SrMnSn (P4/nmm, no. 129), at 1.5 gigapascals; r2SCAN meta-GGA; largest spin moment on one atom: 4.113 μB
Ca2MnI6 (R-3, no. 148); SCAN; largest spin moment on one atom: 4.395 μB
Rb2NaFeBr6 (Immm), spins 120° spiral; DFT (PBEsol); largest spin moment on one atom: 3.755 μB; energy relative to the parallel start: -24.51 meV per Fe atom
Fe3GaIn2 (P4/mmm); DFT (PBEsol); largest spin moment on one atom: 2.124 μB; orbital moment of the most magnetic element: 0.084 μB; shear modulus (Hill average): 40.84 GPa; Young's modulus (Hill average): 110.1 GPa; elastic constant C11: 140.7 GPa; elastic constant C12: 116.9 GPa
BiTl2FeO6 (P1, no. 1), FM configuration; HSE06 hybrid DFT; largest spin moment on one atom: 4.007 μB
W2VS4Se2 (P3m1, no. 156), (10-10)-layered antiferromagnetic order; HSE06+D3(BJ); largest spin moment on one atom: 0.609 μB
Hf2Ru3N5 (I4/mmm); r2SCAN meta-GGA (remark: doubtful: two programs disagree under PBEsol); largest spin moment on one atom: 1.173 μB
H4MnAs3NS6 (R3), +2.25% biaxial strain in the (0001) plane, other dimensions held; DFT (PBEsol); largest spin moment on one atom: 4.196 μB; energy relative to the unstrained cell: 4.006 meV/atom; mean in-plane stress, positive in tension: 1.568 GPa
RuAg2Cu3 (P3m1, no. 156), ε_biax = +2.4% in the (0001) plane, all other strains zero; r²SCAN-L (remark: doubtful); largest spin moment on one atom: 1.006 μB
H2MnO2 (C2/m, no. 12); vdW-DF-C09; largest spin moment on one atom: 4.481 μB [measured: H2MnO2 (P-3m1): ordered moment 4.95 μB (for Mn, at a low temperature)]
Li2MnBr5 (Cm, no. 8); r²SCANh; largest spin moment on one atom: 3.921 μB
R-phase bismuth iron oxide, [1-100], [11-20] shear strain component = +3.6%; DFT (PBEsol); largest spin moment on one atom: 3.516 μB; energy relative to the unstrained cell: 2.147 meV/atom; shear stress: 1.586 GPa [measured: unstrained BiFeO3 (R3c): ordered moment 3.8 μB (for Fe, approximate)]
Rb2MnF5 (P4/mmm); LDA+U; largest spin moment on one atom: 3.731 μB [measured: ordered moment 3.3 μB (for Mn, neutron powder diffraction)]
CsErCdTe3 (Cmcm, no. 63), ε_[001] = +1.5%, uniaxial; HSE06 hybrid DFT; largest spin moment on one atom: 3.004 μB
BaVSe2H (P4/mmm, no. 123); LAK (remark: not the ground state); largest spin moment on one atom: 1.950 μB
RbNaIrF6 (P312, no. 149); PBEsol+SOC (remark: doubtful); largest spin moment on one atom: 0.240 μB; largest orbital moment on one atom, in size: 0.434 μB
CsNiRhCl6 (P-31m, no. 162), [11-20], [1-100] shear strain component = +4.5%; DFT-LDA; largest spin moment on one atom: 1.170 μB
MnHg3Se4 (P-43m, no. 215), (110)-layered antiferromagnetic order; WC; largest spin moment on one atom: 4.269 μB
BiCrF6 (R-3); WC (remark: doubtful: it relaxed to a cell whose proportions differ from the given one's by over 8%); largest spin moment on one atom: 2.728 μB
Ba2CoPO6 (Fm-3m, no. 225), (001)-layered antiferromagnetic order; HSE12s (remark: doubtful: the result may have an error that comes from the set-up or the analysis); largest spin moment on one atom: 3.118 μB
ScCrO4 (Cmcm, no. 63); HSE06 hybrid DFT; largest spin moment on one atom: 0.949 μB
LuNiF5 (C2/c, no. 15); r2SCAN meta-GGA; largest spin moment on one atom: 1.778 μB
NdSiO (C2/m, no. 12); r2SCAN meta-GGA (remark: not the ground state); largest spin moment on one atom: 2.909 μB
CuCoC4N4Se4 (I-4, no. 82); HSE06 hybrid DFT; largest spin moment on one atom: 2.505 μB
BaFeNiP2O8 (R3); HSE06 hybrid DFT; largest spin moment on one atom: 3.681 μB
MgMnSe2 (P-4m2), +2% biaxial strain in the (001) plane, other dimensions held; PBEsol+SOC; largest spin moment on one atom: 4.301 μB; largest orbital moment on one atom, in size: 0.012 μB
Cs2NpI6 (Fm-3m, no. 225); LDA+U; largest spin moment on one atom: 3.872 μB
Rb2MnH4 (I4/mmm, no. 139), using the Rb2MgH4 cell parameters; BEEF-vdW; largest spin moment on one atom: 4.395 μB
sodium thiochromite (P-3m1, no. 164); r²SCAN-L; largest spin moment on one atom: 2.933 μB [measured: NaCrS2 (R-3m): ordered moment 2.48 μB (for Cr, powder neutron diffraction)]
Rb2PuO2Cl4 (C2/m, no. 12), +1.6% (001) biaxial strain; r²SCANh; largest spin moment on one atom: 2.262 μB
Na2Mn3Cl8 (R-3m, no. 166), UUD spin structure; optPBE-vdW; largest spin moment on one atom: 4.445 μB; energy relative to the parallel start: -10.67 meV per Mn atom
Re7Fe (Fm-3m, no. 225), using the Mn7Fe cell parameters; DFT (PBEsol); largest spin moment on one atom: 0.000 μB; Poisson's ratio (Hill average): 0.339; longitudinal speed of sound in a polycrystal: 8.231 km/s; transverse speed of sound in a polycrystal: 4.058 km/s; elastic Debye temperature: 623.8 K